crystal, space group, case, method, average volume per atom [A^3/atom], experimental value
Ca₃Y, Pm3̄m, -, PET-MAD-S 1.6 (machine-learned potential), 40.1, -
PbCdSn₂Sb₄, I4̄, -, PET-OMat-S (machine-learned potential), 39.2, -
InGaAlSb₃, Imm2, -, DFT (PBEsol), 30.7, -
YInO₃ (yttrium indate), Pna2₁, -, MACE-MPA-0 (machine-learned potential), 13.5, YInO3 (P63cm): volume = 13.86 Å³/atom (diffraction)
MgSnBr₆, R3̄, +3% (0001) biaxial strain, DFT-LDA, 27.5, -
Pb3ZnSeTe3, Amm2, -, DFT (PBEsol), 31.3, -
Ca₂ZrSnN₄, P2/m, under 4 GPa pressure, MACE-MPA-0 (machine-learned potential), 13.1, -
CsAgSn2O3, C2, -, DFT (PBEsol), 22.5, -
RbInO₂, R3̄m, +1.5% strain applied along the [0001] axis, SevenNet-0 (machine-learned potential), 16.4, -
NiF₃ (nickel(III) fluoride), Pm3̄m, -, DFT (PBEsol), 12.6, -
BeO (beryllia), P6₃/m, -, PET-OMAD-S (machine-learned potential), 8.1, BeO (P63mc): volume = 6.90 Å³/atom (diffraction)
BaMnGe, P4/nmm, -, WC, 27.2, volume = 26.73 Å³/atom (diffraction)